{"formula": "F1 Mn1 O4 S1", "sg": "P-1", "xc": "DFT-HSE06", "theoretical minimum vertical gap between the valence and conduction bands [eV]": 3.00}
{"formula": "ZrTiN2", "sg": "P4/mmm", "xc": "DFT-r2SCAN", "remark": "metallic, and in good metals electrons carry most of the heat", "electron thermal conductivity k_e at 300 K (WF law) [W/m-K]": 29, "K/μ": 1.58, "longitudinal sound velocity v_L [km/s]": 8.89, "transverse elastic wave velocity v_t [km/s]": 5.21, "Debye sound velocity v_D [km/s]": 5.78, "Debye temp. [K]": 775, "theoretical minimum κ_L [W/m-K]": 2.2}
{"formula": "N2 O6 Zn1", "sg": "R-3", "xc": "DFT-r2SCAN", "band gap pressure coefficient [meV/GPa]": -31.5, "theoretical volume deformation potential of the band gap a_V [eV]": 1.40, "theoretical a_V (lowest direct gap) [eV]": 0.47, "modulus of hydrostatic compression [GPa]": 44.5}
{"formula": "TlTmCdCl6", "sg": "P-31c", "xc": "DFT-HSE06", "remark": "4f levels left out", "theoretical energy gap [eV]": 4.72}
{"formula": "Ca1 Cu4 Zn8", "sg": "I4/mmm", "xc": "DFT-r2SCAN", "N(E_F) [per eV per atom]": 0.34}
{"formula": "Cl8 In2 Pb1 U1", "sg": "P2/m", "xc": "r2SCAN+rVV10", "theoretical minimum vertical gap between the valence and conduction bands [eV]": 1.04, "theoretical E_g (with SOC) [eV]": 0.84}
{"formula": "Ga2 Hf3 Sb1", "sg": "Pbcm", "xc": "DFT-r2SCAN", "shortest Ga–Ga distance [angstrom]": 2.63, "Hf–Ga nearest-neighbor distance [angstrom]": 2.72, "Hf–Sb nearest-neighbor distance [angstrom]": 2.92}
{"formula": "Ag2 F8 Pd1", "sg": "P2_1/c", "xc": "DFT-r2SCAN", "theoretical energy gap [eV]": 0.67}
{"formula": "C4 N4 Ni1 Zn1", "sg": "P4_2/mcm", "xc": "DFT-r2SCAN", "C11 [GPa]": 49.9, "C12 [GPa]": 49.6, "C13 [GPa]": 68.4, "C33 [GPa]": 119, "C44 [GPa]": -0.1, "C66 [GPa]": 11.2}
{"formula": "Au1 Sc1 Sr1 Te3", "sg": "P2_1/m", "xc": "r2SCAN+rVV10", "hole effective mass along b [m_e]": 0.13, "hole effective mass at 20° from the normal to the bc plane [m_e]": 0.82, "m*_h (13° off [10−1]) [m_e]": 1.4}
{"formula": "Mg2 Pt2 Sr1", "sg": "I4/mmm", "xc": "DFT-r2SCAN", "EFG V_zz (Sr) [×10²¹ V/m²]": 5.63, "EFG asymmetry parameter η at the Sr site": 0.00, "Sr NQCC (absolute value) [MHz]": 41.6, "position of the highest-frequency peak in the strontium NQR spectrum [MHz]": 6.93, "EFG V_zz (Mg) [×10²¹ V/m²]": 0.41, "EFG asymmetry parameter η at the Mg site": 0.00}
{"formula": "Ba3 In4 Zn2", "sg": "C2/m", "xc": "DFT-r2SCAN", "resistivity × MFP, worst axis [×10⁻¹⁶ Ω m²]": 107}
{"formula": "C9H3BrOS2", "sg": "P-1", "xc": "r2SCAN with spin–orbit coupling", "spin splitting of the valence band [meV]": 0.00, "valence-band spin-splitting constant [eV Å]": 0.00, "spin-splitting energy ΔE (CB) [meV]": 0.00, "k-linear conduction-band spin-splitting coefficient [eV Å]": 0.00}
{"formula": "C16H6N4O4", "sg": "P2_1", "measured": "volume = 10.83 Å³/atom (100 K, diffraction)", "xc": "r2SCAN+rVV10", "volume [Å³ per atom]": 10.4}
{"formula": "Cu3 Mn1 Na1 S4", "sg": "P-43m", "xc": "DFT-r2SCAN", "ε_1 at 633 nm": 3.9, "ε″(633 nm)": 2.4}
{"formula": "Cu1 O14 S2 Te2 Tm2", "sg": "P-1", "xc": "r2SCAN+U", "mean Bader effective charge Q_B of Tm [e]": 2.32, "mean Bader effective charge Q_B of Cu [e]": 1.27, "mean Bader effective charge Q_B of Te [e]": 2.43, "mean Bader effective charge Q_B of S [e]": 4.09, "mean Bader effective charge Q_B of O [e]": -1.35}
{"formula": "YGaAl", "sg": "C2/m", "xc": "DFT-r2SCAN", "volume [Å³ per atom]": 20.5}
{"formula": "Ba2 S5 Sb1 Sn1", "sg": "Cmc2_1", "xc": "r2SCAN+rVV10", "average Bader volume of Ba [Å3]": 26.4, "average Bader volume of Sn [Å3]": 19.7, "average Bader volume of Sb [Å3]": 22.5, "average Bader volume of S [Å3]": 29.9}
{"formula": "C11H9FN2O5", "sg": "P-1", "xc": "r2SCAN+rVV10", "[01−1] hole mass [m_e]": 4.2}
{"formula": "C12H12Br2N8", "sg": "C2/c", "xc": "r2SCAN+rVV10", "EFG V_zz (Br) [×10²¹ V/m²]": 72.4, "EFG asymmetry parameter η at the Br site": 0.03, "Br NQCC (absolute value) [MHz]": 540, "position of the highest-frequency peak in the bromine NQR spectrum [MHz]": 270}
{"formula": "alpha-Cu3(AsO4)2", "sg": "P2_1/c", "xc": "r2SCAN+U", "T_N [K]": 19, "T_MF [K]": 38, "paramagnetic Curie temperature θ_p [K]": -43}
{"formula": "Ta5Cr", "sg": "C2/m", "xc": "DFT-r2SCAN", "modulus of the Cr atomic spin moment with SO coupling [μB]": 0.64}
{"formula": "Na2RuH6", "sg": "Cmcm", "xc": "DFT-r2SCAN", "convex hull distance ΔE_hull [meV/atom]": 67, "cohesive energy E_c [eV per atom]": 2.70, "density [g/cc]": 3.26}
{"formula": "Rb2Tl2Te2Se", "sg": "C2/m", "xc": "r2SCAN+rVV10", "reflectance at 450 nm [%]": 24, "reflectance at 550 nm [%]": 35, "reflectance at 633 nm [%]": 50, "reflectance at 650 nm [%]": 51}